First-principles data

InGaSe2, two-dimensional crystal, biaxial in-plane strain ε = +2% by DFT-PBEsol -> computed smallest direct gap 1.485 eV
Au2InSn2Sb (space group #115) by MACE-MPA-0 (machine-learned potential) -> lowest optical phonon at the zone centre (negative if imaginary) 33.87 cm⁻¹
C (space group Fd-3m), -1.5% biaxial strain in the (111) plane by AIREBO (force field) -> energy relative to the unstrained cell 11.71 meV/atom, mean in-plane stress, positive in tension -23.16 GPa
hexagonal Gd2O3 (space group P-3m1), -4.5% uniaxial strain along [1-100], other dimensions held by SevenNet-0 (machine-learned potential) -> energy relative to the unstrained cell 21.18 meV/atom, uniaxial stress, positive in tension -10.76 GPa
MgCdTe2 (space group R3m), -2% biaxial strain in the (0001) plane by GLLB-SC -> electron effective mass 0.15 m_e
Ir2AgCuAl12 (space group #156) by WC -> computed band gap 0.00 eV
HfTi3O8 (space group #3), ε_[001] = -2%, uniaxial by DFT (LDA) -> computed band gap 2.75 eV
Sc3BTl (space group #221) by DFT-PBEsol (remark: doubtful: differences from other cells or methods may come from unequal k-meshes, smearings or other settings) -> shear modulus (Hill average) 58.64 GPa, Young's modulus (Hill average) 142.3 GPa, elastic constant C11 174.5 GPa, elastic constant C12 36.69 GPa, elastic constant C44 52.64 GPa, Poisson's ratio (Hill average) 0.213
Cd3ZnSe4 (space group P3m1), -1.5% biaxial strain in the (0001) plane by HSE06@PBE -> computed band gap 1.47 eV
Y3CF5 (space group P-62m) by DFT-r2SCAN (remark: doubtful) -> hole mass (harmonic mean over directions) 0.624 m_e
In2Al5As7 (space group I-4m2), -1.5% biaxial strain in the (110) plane by RPBE -> computed band gap 1.31 eV
Ga4NSb3 (space group P-4m2) by r²SCAN+D3(BJ) -> density of states within about 0.2 eV of the Fermi level 0.186 states/eV per atom
high-temperature V3O5 (space group #15), under biaxial strain of -2% in the (001) plane by CHGNet 0.3.0 (machine-learned potential) -> energy relative to the unstrained cell 3.523 meV/atom, mean in-plane stress, positive in tension -2.483 GPa
Si4GeSn3 (space group #35), under biaxial strain of +1.6% in the (001) plane by revTPSS -> volume 26.0 Å³/atom
S3Br, two-dimensional crystal by DFT-PBE (remark: doubtful: the gap is so narrow that the bands may be inverted) -> hole mass (harmonic mean over directions) 6.096 m_e
Co (space group #139) by EAM (force field) (remark: doubtful: it relaxed to a cell whose proportions differ from the given one's by over 8%) -> volume 11.1 Å³/atom [experiment: Co (Fm-3m): volume 11.13 Å³/atom (291 K, diffraction)]
MgCoV2O7 (space group #5) by DFT-r2SCAN -> largest spin moment on one atom 2.630 μB
h-BN (space group P63/mmc), +1.5% uniaxial strain along [1-100] by rVV10 (remark: doubtful) -> hole mass (harmonic mean over directions) 1.062 m_e
ZnSe (space group #186), lattice parameters set to ZnS values by HSE06@PBE -> computed band gap 2.90 eV [experiment: unstrained ZnSe (phase not stated): band gap 2.81 eV (0 K value from Varshni fit)]
WNb2C3 (space group #164) by CHGNet 0.3.0 (machine-learned potential) -> volume 11.1 Å³/atom
NiIn (space group P3m1), on the lattice of AgIn by DFT-PBE -> mean distance to the nearest neighbour 2.549 Å, mean distance from the Ni site to its 12 nearest neighbours 2.868 Å
CaNiP2O7 (space group #2) by PBE+U -> largest spin moment on one atom 1.830 μB
PtTe2, two-dimensional crystal by DFT-PBE -> electron affinity 3.32 eV
SrSnSe2 (space group R-3m) by DFT-PBE -> lowest optical phonon at the zone centre (negative if imaginary) 45.04 cm⁻¹